Computed values

| Crystal | Symmetry | Case | Functional | Remark | Result | experiment |
|---|---|---|---|---|---|---|
| L10 FeNi | P4/mmm, no. 123 | uniaxially strained by -3% along [110] | EAM (force field) | - | mean atomic volume 10.2 A^3/atom | unstrained FeNi (P4/mmm): volume = 11.49 Å³/atom (diffraction) |
| MoRu<sub>2</sub>Al | Fm-3m, no. 225 | 9 GPa | DFT (PBEsol) | - | lowest Γ-point phonon frequency excluding acoustic modes (imaginary reported as negative) 170.1 cm-1 | - |
| Y<sub>3</sub>In<sub>4</sub>N<sub>7</sub> | C2/m, no. 12 | - | r2SCAN meta-GGA | doubtful | hole conductivity effective mass (directional harmonic mean) 0.618 m₀ | - |
| La2ScAlO6 | R-3 | - | MACE-MPA-0 (machine-learned potential) | - | lowest Γ-point phonon frequency excluding acoustic modes (imaginary reported as negative) 40.32 cm-1 | - |
| NaBi2 | Fd-3m | - | DFT (PBEsol) | doubtful | density of states within about 0.2 eV of the Fermi energy 0.628 states/eV per atom | - |
| Sn7Si5 | P3m1 | - | DFT (PBEsol) | - | mean atomic volume 28.3 A^3/atom | - |
| NaHF2 | R-3m | -1.2% uniaxial strain along [0001] | PBE+D3(BJ) | - | strain energy per atom 0.391 meV atom⁻¹; axial stress under uniaxial loading (tensile positive) -0.837 GPa | - |
| MgFeF<sub>4</sub> | Cmmm, no. 65 | uniaxially strained by -2.25% along [001] | DFT (PBE) | - | maximum site-projected spin moment 3.699 μB | - |
| InGaAlN3 | Cm | - | DFT (PBEsol) | - | computed electronic band gap 1.25 eV | - |
| Mg<sub>3</sub>Zn<sub>5</sub>S<sub>7</sub>Se | P3m1, no. 156 | -2% isotropic strain within the (11-20) plane | DFT (PBEsol) | - | strain energy per atom 5.856 meV atom⁻¹; avg. in-plane stress (+ = tension) -2.133 GPa | - |
| AuAlSe<sub>2</sub> | - | 2D sheet, biaxially strained in plane by +1.5% | rSCAN | doubtful | E<sub>vac</sub> − E<sub>VBM</sub> 5.63 eV | - |
| In4NP3 | R3m | -3% uniaxial strain along [1-100] | MACE-MPA-0+D3(BJ) (machine-learned potential) | - | strain energy per atom 5.344 meV atom⁻¹; axial stress under uniaxial loading (tensile positive) -2.443 GPa | - |
| PbTiN<sub>2</sub> | R-3m, no. 166 | - | DFT (PBE) | - | mean atomic volume 13.3 A^3/atom | - |
| TiGeO<sub>4</sub> | F-43m, no. 216 | - | HSE06 hybrid DFT | - | computed electronic band gap 5.92 eV | - |
| hcp In | P6<sub>3</sub>/mmc, no. 194 | - | DFT (PBE) | without LO-TO splitting | highest-frequency Γ mode without LO–TO splitting 101 cm-1 | - |
| CsSnClIBr | P4/mmm, no. 123 | uniaxially strained by +1.2% along [100] | r2SCAN meta-GGA | doubtful | strain energy per atom 0.712 meV atom⁻¹ | - |
| Pb<sub>2</sub>HgS<sub>3</sub> | Immm, no. 71 | - | DFT-LDA | - | mean atomic volume 23.0 A^3/atom | - |
| WMoB4 | R-3m | +1.5% biaxial strain in the (10-10) plane | DFT (PBEsol) | - | density of states within about 0.4 eV of the Fermi energy 0.293 states/eV per atom; strain energy per atom 8.902 meV atom⁻¹; avg. in-plane stress (+ = tension) 10.77 GPa | - |
| defect chalcopyrite ZnGa<sub>2</sub>S<sub>4</sub> | - | ε = +1% along [100], all other strain components zero | HSE06@PBE | - | computed electronic band gap 3.41 eV | - |
| Cr<sub>2</sub>Si | P-3m1, no. 164 | - | DFT (PBE) | doubtful | a-axis length 4.081 Å; c-axis length 4.957 Å; density 6.135 g cm⁻³; mean nearest-neighbour distance 2.449 Å; minimum distance from Cr to its nearest neighbors 2.434 Å; first-shell Cr bond distance (max.) 2.938 Å | - |
| NaMoO2 | R-3m | +0.75% biaxial strain in the (11-20) plane | DFT (PBEsol) | - | computed electronic band gap 0.00 eV | - |
| CaPbTi<sub>2</sub>O<sub>5</sub>Te | Amm2, no. 38 | - | r2SCAN meta-GGA | doubtful: the gap is so narrow that the bands may be inverted | electron band mass 0.47 m₀ | - |
| Ga<sub>4</sub>Te<sub>2</sub>SeS | Pm, no. 6 | - | PBE+D3(BJ) | - | mean atomic volume 26.5 A^3/atom | - |
| WZrS<sub>2</sub>Te<sub>2</sub> | P-6m2, no. 187 | - | DFT-LDA | - | mean atomic volume 21.3 A^3/atom | - |
| AgYSi<sub>2</sub>O<sub>6</sub> | P4/mmm, no. 123 | 4 GPa | HSE06@PBE | - | computed lowest direct band-gap energy E<sub>dir</sub> 6.296 eV | - |
| TiSn2O6 | C2 | - | DFT (PBEsol) | - | total (electronic + ionic) dielectric constant 11.1 | - |
| SrCaRu<sub>2</sub>O<sub>6</sub> | I-42m, no. 121 | 12 GPa | vdW-DF | doubtful | mean atomic volume 11.7 A^3/atom | - |
| mixed-valence perovskite CsAuBr3 | - | - | DFT (PBE) | - | mean atomic volume 37.3 A^3/atom | - |
| Mg<sub>14</sub>AgSb | P-6m2, no. 187 | - | r2SCAN+rVV10 | - | density of states within about 0.4 eV of the Fermi energy 0.347 states/eV per atom | - |
| RuCo<sub>2</sub> | C2/m, no. 12 | - | DFT (PBE) | - | mean atomic volume 11.9 A^3/atom | - |
| Hf<sub>2</sub>V | P-3m1, no. 164 | +1% isotropic strain within the (0001) plane | DFT (PBE) | - | a-axis length 3.175 Å; c-axis length 13.68 Å; density 11.34 g cm⁻³; mean nearest-neighbour distance 2.801 Å; minimum distance from Hf to its nearest neighbors 2.845 Å; first-shell Hf bond distance (max.) 3.178 Å | - |
| LiNa<sub>2</sub>CuSe<sub>2</sub> | P-6m2, no. 187 | - | AM05 | - | formation energy per atom -0.82 eV atom⁻¹ | - |